| Compound | Space group | Functional | Result | expt. |
|---|---|---|---|---|
| GaAlSb2 | R3m | HSE06 | calculated direct band gap 0.99 eV; calculated Eg (with SOC) 0.76 eV | - |
| Si4ON4H2 | Cmc2_1 | HSE06 | calculated direct band gap 6.39 eV | - |
| CaY2Te4 | R-3m | HSE06 | calculated direct band gap 2.47 eV | - |
| B2SeS | Cm | HSE06+D3 | calculated direct band gap 3.05 eV; calculated Eg (with SOC) 2.87 eV; crystal density 3.77 g/cm^3; energy above the convex hull of competing phases 9 meV per atom | - |
| In2SbSe2 | P-3m1 | HSE06 | calculated direct band gap 0.72 eV; calculated Eg (with SOC) 0.42 eV | - |
| LiSr2IrO6 | I4/m | HSE06 | calculated direct band gap 0.36 eV | - |
| Cu2MnGeSe4 | Pmn21 | HSE06 | calculated direct band gap 1.40 eV; crystal density 5.19 g/cm^3; energy above the convex hull of competing phases -7 meV per atom | band gap 1.48 eV, density 5.27 g/cm³ (orthorhombic, experimental density) |
| Cs4Li2SiAs2Te2 | P2/c | HSE06 | calculated direct band gap 2.07 eV; calculated Eg (with SOC) 1.76 eV | - |